crystal	symmetry	system	theory	remark	result	experiment
Li4NbFe3O12	P2	neutral vacant iron site (VFe) (site 2 of 3), 40-atom cell	HISS	not the ground state; doubtful	theoretical widest gap in the density of states around EF 0.813 eV	-
ordered Cs0.6Li0.4Br	Imm2	neutral vacant bromine site (VBr) (3-fold site), 30-atom cell	GGA-PBEsol	doubtful: it relaxed to a cell whose proportions differ from the given one's by over 8%	theoretical widest gap in the density of states around EF 3.083 eV; theoretical highest occupied to lowest unoccupied eigenvalue gap 0.306 eV	-
wolframite-type ScNbO4	P2/c	P substituting for O (next to 1 Nb and 2 Sc), 1 in 16	B3PW91	doubtful	theoretical widest gap in the density of states around EF 1.688 eV	undoped ScNbO4 (monoclinic wolframite-type, P2/c): band gap = 4.8 eV (powder, UV-vis diffuse reflectance)
CsHSe	R3m	tellurium dopant on a selenium site (TeSe), 1 in 16	sX-LDA	-	theoretical widest gap in the density of states around EF 3.168 eV; theoretical highest occupied to lowest unoccupied eigenvalue gap 3.168 eV	-
NiAs-type MgTe	P63/mmc	-	HSE06+SOC	-	theoretical widest gap in the density of states around EF 1.273 eV; theoretical highest occupied to lowest unoccupied eigenvalue gap 1.273 eV	MgTe (phase not stated): band gap = 3.49 eV
CuIn4AlSe8	P-42m	sulfur dopant on a selenium site (SSe) (next to 1 Cu and 2 In), 1 in 16	HSE	-	theoretical widest gap in the density of states around EF 1.284 eV; theoretical highest occupied to lowest unoccupied eigenvalue gap 1.284 eV	-
beta-NaFeO2-type MgSiN2	-	yttrium dopant on a magnesium site (YMg), 1 in 8	TPSSh	-	theoretical widest gap in the density of states around EF 3.997 eV; theoretical highest occupied to lowest unoccupied eigenvalue gap 0.000 eV; total spin moment ms of the cell 0.999 μ_B; largest local magnetic moment (spin contribution) 0.397 μ_B	undoped MgSiN2 (Pna21): band gap = 5.6 eV (X-ray emission and absorption)
Ti4Pt4Ge3Si	R3m	zirconium dopant on a titanium site (ZrTi) (site 1 of 4), 1 in 12	HSE	-	theoretical widest gap in the density of states around EF 1.670 eV; theoretical highest occupied to lowest unoccupied eigenvalue gap 1.670 eV	-